{"compound": "MgBeSi2P4", "space_group": "I-4", "system": "(110) facet", "method": "DFT (r2SCAN)", "surface energy per unit area [J/m²]": 0.96}
{"compound": "Ca2SnO4", "space_group": "Pbam", "method": "r²SCAN+rVV10", "incompressibility [GPa]": 136, "experimental value": "bulk modulus 125 GPa (orthorhombic Pb2PtO4-type, 300 K, high-pressure synchrotron powder XRD)"}